1. AuLi2AsTe4 in P-42m, (110) biaxial strain, ε = -1.6%: SevenNet-0 (machine-learned potential) strain energy Es 0.803 meV/atom, average of the two in-plane principal stresses (tension taken as positive) -0.269 GPa
2. Ti2PtNiSi4 in Pm, -1% biaxial strain in the (001) plane: DFT-LDA cell volume per atom 14 Å^3/atom
3. In4P2AsSb in R3m, (0001) biaxial strain, ε = -0.8%: GGA-PBE cell volume per atom 29 Å^3/atom
4. MgCdHg3ZnTe6 in P1, ε_[010] = +1.2%, uniaxial: PET-OMAD-S (machine-learned potential) cell volume per atom 33 Å^3/atom
5. W4Ag3 in Fmm2: SevenNet-l3i5 (machine-learned potential) cell volume per atom 17 Å^3/atom
6. hexagonal WO3 in P6/mmm, +0.8% uniaxial strain along [0001]: HSE06@PBE calculated minimum direct band gap 2.977 eV; vs observed: unstrained WO3 (P21/c): smallest direct gap 3.5 eV (direct optical gap, photoelectrochemical)
7. TiZrSi4 in F222: PET-OMAD-S (machine-learned potential) cell volume per atom 15 Å^3/atom
8. platinum digermanide in Pnnm, (100) biaxial strain, ε = +0.5%: GGA-PBE electronic density of states near the Fermi level (within about 0.2 eV) 0.372 states/eV per atom, strain energy Es 0.419 meV/atom, average of the two in-plane principal stresses (tension taken as positive) 0.677 GPa
9. MgZnO2 in Cm: GGA-PBEsol bulk modulus B0 133 GPa
10. NiSi2 in Fm-3m: DFT-LDA elastic stiffness c44 79.01 GPa
11. TiVO4 in I-4m2, ε_[001] = +1.2%, uniaxial: GGA-PBE ⟨ε⊥⟩ -0.344 %
12. orthorhombic calcium chloride in Pnnm: r²SCAN cell volume per atom 28 Å^3/atom; vs observed: volume 28.09 Å³/atom (diffraction)
13. Ca2AuGe in Amm2: PET-OMat-S (machine-learned potential) frequency of the lowest Γ-point optical mode (negative values denote imaginary frequencies) 76.93 cm-1
14. Ta2O5 in Pmm2, +1.5% shear strain between [100] and [001]: GGA-PBEsol mean nearest-neighbour distance 1.932 Å, shortest Ta–X distance (X in the first shell) 1.920 Å, first-shell Ta bond distance (max.) 2.329 Å
15. TaNbTe4, free-standing 2D crystal: PW91 WF 5.0 eV
16. In2GaAlSb4 in Cm: revPBE+D3(BJ) (remark: doubtful: it includes the strain energy of another functional's geometry) ΔEf 0.0 eV atom⁻¹